* half-Heusler NiScSb: r2SCAN meta-GGA calculated band-gap energy 0.3 eV [measured: band gap = 0.38 eV (Arrhenius fit of resistivity)]
* orthorhombic Pb2GeBeTe4 in Cmmm, No. 65: r2SCAN meta-GGA formation enthalpy -0.1 eV atom⁻¹
* Ta3V3N10 in Amm2, +0.5% biaxial strain in the (001) plane: DFT (PBEsol) calculated band-gap energy 0.4 eV
* rhombohedral ZnHg2BeTe4 in R3m, No. 160: MACE-MPA-0 (machine-learned potential) wavenumber of the lowest-lying optical phonon at the Brillouin zone centre (negative if imaginary) 21.83 cm-1
* cubic InNiLi2 in F-43m, No. 216, in the Li2PtIn lattice: vdW-DF-cx elastic Debye temperature θD 294.4 K
* cubic Rh7Nb in Fm-3m, No. 225: HSE06 hybrid DFT average DOS within approximately ±0.2 eV of the Fermi level 0.522 states/eV per atom
* ScIn3S6 in R-3, -1% biaxial strain in the (10-10) plane: r2SCAN meta-GGA lattice parameter a 6.604 Å, c-axis length 34.98 Å, density 4.432 g/cm3, avg. NN distance rNN 2.548 Å, shortest bond length from Sc to its first coordination sphere 2.549 Å, maximum first-shell bond length around scandium 2.616 Å
* rhombohedral MoLiNa2O3F3 in R3, No. 146: HSE06 hybrid DFT formation enthalpy -2.5 eV atom⁻¹
* orthorhombic CoFeCrYC in Pmmm, No. 47, -4.5% (001) biaxial strain, out-of-plane dimension fixed: optPBE-vdW average DOS within approximately ±0.2 eV of the Fermi level 0.747 states/eV per atom, spin polarization ratio near the Fermi energy -19.60 %, largest local magnetic moment (spin contribution) 1.093 μB
* cubic strontium titanate in Pm-3m, No. 221, applied [001]–[110] shear of +1.5%: HSE06 hybrid DFT calculated Eg (direct) 3.634 eV, harmonic average of the effective mass of holes over crystal directions 1.100 m0, median photon energy of the optical transitions 8.625 eV, strain energy 1.040 meV atom⁻¹, shear stress τ 1.897 GPa [measured: unstrained SrTiO3 (cubic perovskite, Pm-3m): smallest direct gap = 3.75 eV (Γ-Γ)]
* cubic Hf4B3C in Pm-3m, No. 221: r2SCAN meta-GGA average DOS within approximately ±0.2 eV of the Fermi level 0.448 states/eV per atom
* trigonal Mg2TlCsSb2 in P-3m1, No. 164: MACE-MPA-0 (machine-learned potential) (remark: without LO-TO splitting) maximum zone-center phonon frequency (no LO-TO splitting) 179 cm-1
* monoclinic W3CrV8 in C2/m, No. 12: HSE06 hybrid DFT (remark: doubtful: it includes the strain energy of another functional's geometry) formation enthalpy 0.1 eV atom⁻¹
* triclinic C10H18Br2N4O2Sn in P-1, No. 2: r2SCAN+D3(BJ) effective mass of electrons 2.21 m0
* tetragonal Al2NiPt2Ru3 in P4/mmm, No. 123, applied [001]–[110] shear of +1.8%: DFT-LDA average DOS within approximately ±0.2 eV of the Fermi level 0.956 states/eV per atom
* tetragonal Al2Ga3As5 in I-4m2, No. 119, uniaxial strain ε = +1.5% along [100]: TPSS volume 23 A^3/atom
* Pb2SeTe in Imma: DFT (PBEsol) energy relative to the ordered P4/mmm structure -14.16 meV atom⁻¹
* triclinic C4H12F4O2Se2Sn2 in P-1, No. 2: rVV10 volume 12 A^3/atom
* tetragonal Al2Co3W in P4/mmm, No. 123: HSE06 hybrid DFT average DOS within approximately ±0.2 eV of the Fermi level 0.134 states/eV per atom
* trigonal BiCoRbCl6 in P312, No. 149, spin-polarized, FM: DFT (PBEsol) volume 31 A^3/atom
* hexagonal Nb3HfSi2Sn2 in P-6m2, No. 187: PET-OMat-S (machine-learned potential) volume 20 A^3/atom
* tetragonal Mo5TaTi2 in I4/mmm, No. 139: DFT-LDA calculated band-gap energy 0.0 eV
* La2CdS4 in Fd-3m: revTPSS effective mass of electrons 0.25 m0
* trigonal HgZnSeTe in P3m1, No. 156: Stillinger-Weber (force field) volume 28 A^3/atom